Calculated properties

WC-type RuB was studied in DFT (r2SCAN), where its bulk modulus equals 325 GPa. Experimentally, it has a bulk modulus of 261 GPa (powder).
Cu2HgSnSe3S [Cm] was studied in r2SCAN+rVV10, where its bulk modulus equals 66 GPa.
Al8SiO14 [Pmc21] was studied in DFT (r2SCAN), where its bulk modulus equals 124 GPa.
Within DFT (r2SCAN), Mg8AuBe7Si16P32 [I-4] is found to have a bulk modulus of 88 GPa.
AgSbS [Pnma] was studied in DFT (r2SCAN), where its bulk modulus equals 46 GPa.
Zr4Rh2N [Fd-3m] was studied in DFT (PBEsol), where its bulk modulus equals 181 GPa.
Within DFT (r2SCAN), MnCo5Ga4 [R-3m] is found to have a bulk modulus of 181 GPa.
Within r2SCAN+rVV10, Heusler MgNi2Sb is found to have a bulk modulus of 133 GPa.
LiSc6Ir5 [Immm] was studied in DFT (r2SCAN), where its bulk modulus equals 149 GPa.
Within DFT (r2SCAN), ZnSnSbP [Cc] is found to have a bulk modulus of 59 GPa.
FeB-type YPt was studied in r2SCAN+rVV10, where its bulk modulus equals 114 GPa.
Tl5Ag3(P2S6)2 [C2/c] was studied in r2SCAN+rVV10, where its bulk modulus equals 29 GPa.